DFT results

Q: What does HSEsol give for ScPd2Zn3 (space group P6/mmm)?
A: The volume is 15.8 Å³ per atom.

Q: What does r²SCAN+SOC give for ordered Pb2CdSe2.5Te0.5 (space group P-3m1, #164) ((0001) in-plane biaxial strain of +0.75%)?
A: The volume is 28.2 Å³ per atom.

Task: estimate the DFT (LDA) result for ordered CaS0.25Se0.75 (space group P4/mmm, #123).
Answer: volume 23.7 Å³ per atom

Task: estimate the DFT-r2SCAN result for CdAg2SiSe4 (space group I-42m, #121) (uniaxial strain ε = -1% along [001]).
Answer: volume 25.7 Å³ per atom

Q: What does DFT (LDA) give for Al2InSb3 (space group I-4m2, #119)?
A: The volume is 30.0 Å³ per atom.

Task: estimate the DFT-r2SCAN result for ordered In0.25Ga0.25Al0.5N (space group P-42m, #111) ((110) in-plane biaxial strain of +1.6%).
Answer: volume 12.1 Å³ per atom

Q: What does DFT-PBEsol give for Al2GaPAs2 (space group P3m1, #156) ((0001) in-plane biaxial strain of -1.2%)?
A: The volume is 21.6 Å³ per atom.

Task: estimate the DFT-PBEsol result for InAcTe2 (space group P21/m, #11).
Answer: volume 32.5 Å³ per atom

Q: What does DFT-HSE06 give for Sr2SiS4 (space group Ama2, #40)?
A: The volume is 25.4 Å³ per atom.

Task: estimate the DFT-PBEsol result for Ag2SOH2 (space group Pmn21, #31).
Answer: volume 13.7 Å³ per atom

Task: estimate the DFT-HSE06 result for ordered Li0.5K1.5S (space group P-4m2, #115).
Answer: volume 30.1 Å³ per atom

Task: estimate the DFT-PBEsol result for ZnS (space group P63mc, #186) (uniaxial strain ε = +0.5% along [1-100]).
Answer: volume 19.3 Å³ per atom
In the lab, unstrained ZnS (16-layer polytype, P63mc) shows a volume of 19.78 Å³/atom (diffraction).

Task: estimate the DFT (LDA) result for Sn2PbHgS3Se (space group Pm, #6).
Answer: volume 23.3 Å³ per atom

Task: estimate the DFT-r2SCAN result for Be2C3 (space group Pnnm, #58).
Answer: volume 8.2 Å³ per atom

Task: estimate the DFT (LDA) result for rhombohedral KIO3 (space group R3m, #160).
Answer: volume 16.1 Å³ per atom
In experiments on KIO3 (P1), the volume is 17.78 Å³/atom (diffraction).

Q: What does DFT (LDA) give for cubic BAs (space group F-43m, #216) (uniaxial strain ε = -3% along [001])?
A: The volume is 13.1 Å³ per atom.
As measured, unstrained BAs (F-43m) has a volume of 13.63 Å³/atom (diffraction).